Calculated properties

rhombohedral ScInGaAlO₆ in R3, No. 146, +3% biaxial strain in the (0001) plane
functional: DFT (PBE)
lattice constant a: 5.373 Å
lattice constant c: 13.46 Å
density: 5.219 g/cm³
mean distance to the nearest neighbour: 1.997 Å
shortest distance from Sc to its first shell of neighbours: 2.127 Å
longest distance from Sc to its first shell of neighbours: 2.208 Å

In2O3 in Pbcn
functional: DFT (PBE)
energy relative to the Pnma structure: -176.5 meV/atom

trigonal FeIr₃Ni₂Si₃ in P3m1, No. 156
functional: MACE-MPA-0 (machine-learned potential)
energy of formation: -0.2 eV per atom

rhombohedral Co₃NiGeSi₃ in R3, No. 146, +2% biaxial strain in the (0001) plane, other dimensions held
functional: DFT (PBEsol)
remark: doubtful
energy relative to the unstrained cell: 13.03 meV/atom

trigonal InGa₂SbBi₂ in P3m1, No. 156, +1.5% biaxial strain in the (0001) plane, other dimensions held
functional: AM05
density of states within about 0.2 eV of the Fermi level: 0.080 states/eV per atom

tetragonal Ga₂AlP₃ in I4̄m2, No. 119, +0.75% biaxial strain in the (001) plane
functional: GFN1-xTB (tight binding)
energy relative to the unstrained cell: 0.786 meV/atom
mean in-plane stress, positive in tension: 0.755 GPa

orthorhombic Pb₂MnVO₆ in Pmm2, No. 25
functional: DFT (PBEsol)
density of states within about 0.2 eV of the Fermi level: 0.210 states/eV per atom
spin polarisation near the Fermi level: 12.91 %
largest spin moment on one atom: 3.272 μB

hexagonal YAlO₃
functional: GW (G₀W₀@PBE)
calculated smallest direct gap: 5.918 eV

orthorhombic TaNbN₂ in Imm2, No. 44
functional: PET-OMAD-S (machine-learned potential)
remark: without LO-TO splitting
top optical phonon: 550 cm⁻¹

hcp Pd in P63/mmc, +6.75% shear strain between [1-100] and [0001]
functional: DFT (PBEsol)
density of states within about 0.2 eV of the Fermi level: 2.269 states/eV per atom
mean Fermi velocity: 2.329 10⁵ m/s
energy relative to the unstrained cell: 6.391 meV/atom
shear stress: 1.974 GPa

orthorhombic TaW₃N₄ in Amm2, No. 38, +2% biaxial strain in the (001) plane, other dimensions held
functional: r2SCAN meta-GGA
density of states within about 0.2 eV of the Fermi level: 0.454 states/eV per atom
energy relative to the unstrained cell: 23.48 meV/atom
mean in-plane stress, positive in tension: 17.60 GPa

rock-salt RbH
functional: GW (G₀W₀@PBE)
calculated band gap: 5.1 eV
observed: optical gap 4.91 eV (at an unstated temperature, by optical transmission)

orthorhombic Sr₂SCl₂ in Ibam, No. 72
functional: DFT-LDA
remark: doubtful: it relaxed to a cell whose proportions differ from the given one's by over 8%
mean electron mass: 0.42 electron masses

Ge2Si in I-4m2, -1% biaxial strain in the (110) plane
functional: GLLB-SC
mean electron mass: 0.27 electron masses

trigonal PbHf₂SiO₈ in P3m1, No. 156
functional: DFT (PBEsol)
density: 3.698 g/cm³
mean distance to the nearest neighbour: 1.806 Å
lattice constant a: 6.072 Å
lattice constant c: 10.13 Å
mean distance from the Hf site to its 4 nearest neighbours: 1.923 Å

InGa5As3Sb3 in Cm
functional: DFT (PBEsol)
shear modulus (Hill average): 32.02 GPa
Young's modulus (Hill average): 80.73 GPa
Poisson's ratio (Hill average): 0.261
Vickers hardness (empirical estimate): 4.834 GPa
longitudinal speed of sound in a polycrystal: 4.236 km/s
transverse speed of sound in a polycrystal: 2.409 km/s

trigonal K₂PdC₂ in P3̄m1, No. 164
functional: r2SCAN meta-GGA
calculated smallest direct gap: 1.526 eV
observed: smallest direct gap 2.55 eV (powder, diffuse reflectance)

ZnSe
functional: HSE06@PBE
calculated band gap: 2.4 eV
observed: band gap 2.8 eV (cubic)

monoclinic Pt₄GeSi₃ in Pm, No. 6, +2% uniaxial strain along [100]
functional: DFT (PBEsol)
density of states within about 0.2 eV of the Fermi level: 0.242 states/eV per atom
energy relative to the unstrained cell: 3.098 meV/atom
uniaxial stress, positive in tension: 3.139 GPa

hexagonal SiSn in P6̄m2, No. 187
functional: PET-OMAD-S (machine-learned potential)
volume: 27 Å³ per atom

hexagonal ZrSiC₂ in P6₃mc, No. 186
functional: r2SCAN meta-GGA
lattice constant a: 3.307 Å
lattice constant c: 11.25 Å
density: 4.466 g/cm³
mean distance to the nearest neighbour: 1.974 Å

tetragonal NaLiCl₂ in P4/mmm, No. 123
functional: DFT-LDA
hole mass (harmonic mean over directions): 1.091 m_e

rhombohedral PdCoSi₄ in R3̄m, No. 166
functional: vdW-DF-cx
remark: doubtful: it includes the strain energy of another functional's geometry
energy of formation: -0.4 eV per atom

VPBr, atomically thin sheet, +1% biaxial strain in its plane
functional: r2SCAN meta-GGA
remark: doubtful
work function: 4.2 eV